formula & space group & system & theory & result & measured \\
\hline
orthorhombic SiSe$_{2}$ & Ibam, #72 & - & r²SCAN+rVV10 & ΔE$_{f}$ -0.5 eV/atom & formation enthalpy = -180 kJ/mol (298 K, thermochemical tables) \\
cubic NiCu$_{12}$Ga$_{3}$ & Im$\bar{3}$m, #229 & - & r2SCAN & ΔE$_{f}$ -0.1 eV/atom & - \\
hexagonal ScRhTe & P6$_{3}$mc, #186 & (10$\bar{1}$0) slab & r2SCAN & specific surface energy 0.8 J/m^2 & - \\
tetragonal ThMnAsN & P4/nmm, #129 & - & r2SCAN & atomic volume 19 Å^3/atom & - \\
triclinic CaMo$_{3}$Se$_{4}$ & P$\bar{1}$, #2 & - & r2SCAN & calculated band-gap energy 1.1 eV & - \\
monoclinic CaScHf$_{3}$N$_{5}$ & C2/m, #12 & (100) slab & PBEsol & work function Φ 1.7 eV & - \\
rhombohedral Li$_{2}$HfWO$_{6}$ & R3, #146 & - & r²SCAN+U & ΔE$_{f}$ -2.8 eV/atom & - \\
orthorhombic ZnBeS$_{2}$ & Pmn2$_{1}$, #31 & - & HSE06 & calculated minimum direct band gap 3.90 eV & - \\